Simulation summary

With DFT (PBEsol), we obtain for rock-salt cadmium oxide (at p = 6 GPa) (remark: doubtful) an average DOS within approximately ±0.2 eV of the Fermi level of 0.040 states/eV per atom.
Calculations on WMo$_{3}$N$_{4}$ (space group P2/m) (-1% axial strain in the [010] direction) with DFT (PBEsol) yield an average DOS within approximately ±0.2 eV of the Fermi level of 0.448 states/eV per atom, a strain energy E$_{s}$ of 1.647 meV per atom and a stress along the uniaxial loading direction (positive for tension) of -5.021 GPa.
Calculations on WPtSe$_{4}$ (space group P2/m) with rev-vdW-DF2 yield an average DOS within approximately ±0.2 eV of the Fermi level of 0.515 states/eV per atom.
With DFT (PBEsol), we obtain for NaPt$_{3}$C (space group P6/mmm) (at the lattice parameters of NaPt$_{3}$B) an average DOS within approximately ±0.2 eV of the Fermi level of 0.203 states/eV per atom.
With DFT-LDA, we obtain for NbRu (space group P-6m2) (on the lattice of MoRu) an average DOS within approximately ±0.2 eV of the Fermi level of 0.993 states/eV per atom and a mean carrier speed at the Fermi energy of 4.794 10⁵ m/s.
Calculations on LaBiFe$_{2}$O$_{6}$ (space group R32) with DFT (PBEsol) yield an average DOS within approximately ±0.2 eV of the Fermi level of 0.544 states/eV per atom, a spin polarisation of the electronic states near the Fermi level of -65.18 % and a highest spin moment of any atom of 2.682 μB.
With DFT (PBE), we obtain for Tl$_{2}$WCl$_{6}$ (space group Fm$\bar{3}$m) (at the lattice parameters of Cs$_{2}$WCl$_{6}$) an average DOS within approximately ±0.2 eV of the Fermi level of 1.350 states/eV per atom.
With DFT (PBEsol), we obtain for VMn (space group Pm$\bar{3}$m) (sheared by +3.6% between the [001] and [110] axes) (remark: doubtful) an average DOS within approximately ±0.2 eV of the Fermi level of 0.360 states/eV per atom.
With AM05, we obtain for FePtNi$_{2}$ (space group P$\bar{6}$m2) (-1.2% axial strain in the [1$\bar{1}$00] direction) an average DOS within approximately ±0.2 eV of the Fermi level of 1.065 states/eV per atom, a mean carrier speed at the Fermi energy of 2.968 10⁵ m/s, a spin polarisation of the electronic states near the Fermi level of -63.03 % and a highest spin moment of any atom of 2.654 μB.
With DFT-LDA, we obtain for V$_{2}$SeS (space group Imm2) an average DOS within approximately ±0.2 eV of the Fermi level of 0.828 states/eV per atom and a mean carrier speed at the Fermi energy of 3.075 10⁵ m/s.
Calculations on ferrite (iron) (at p = 8 GPa) with DFT (PBE) yield an average DOS within approximately ±0.2 eV of the Fermi level of 0.928 states/eV per atom, a mean carrier speed at the Fermi energy of 4.050 10⁵ m/s, a spin polarisation of the electronic states near the Fermi level of 47.87 %, a highest spin moment of any atom of 2.241 μB, a direction-averaged ω$_{p}$ of 6.797 eV and a ⟨ρλ⟩ (orientational average) of 5.351 10⁻¹⁶ Ω m². As measured, Fe (Im-3m) at ambient pressure has an ordered moment of 2.2 μB (for Fe, neutron scattering) and a plasma energy of 3.94 eV (from infrared Drude fit, optical).
With DFT (PBEsol), we obtain for monoclinic tungsten diphosphide (-0.8% axial strain in the [010] direction) an average DOS within approximately ±0.2 eV of the Fermi level of 0.264 states/eV per atom, a strain energy E$_{s}$ of 0.886 meV per atom and a stress along the uniaxial loading direction (positive for tension) of -2.357 GPa.
Calculations on Pt$_{2}$AgCu$_{5}$ (space group Cmmm) (+1.5% (010) biaxial strain, out-of-plane dimension fixed) with DFT (PBEsol) (remark: doubtful) yield an average DOS within approximately ±0.2 eV of the Fermi level of 0.380 states/eV per atom and a strain energy E$_{s}$ of 6.309 meV per atom.
Calculations on KInSn$_{2}$O$_{6}$ (space group P4/mmm) with PBE+D3(BJ) (remark: doubtful) yield an average DOS within approximately ±0.2 eV of the Fermi level of 0.055 states/eV per atom.
With r2SCAN meta-GGA, we obtain for In2Ga3PSb4 (space group R3m) (-3% biaxial strain in the (10-10) plane) (remark: doubtful: the k-mesh, or the interpolation on it, may be too coarse) an average DOS within approximately ±0.2 eV of the Fermi level of 0.060 states/eV per atom.
With optB88-vdW, we obtain for W$_{2}$AuAl$_{5}$ (space group P4/mmm) (+1% (001) biaxial strain) (remark: doubtful) an average DOS within approximately ±0.2 eV of the Fermi level of 0.188 states/eV per atom.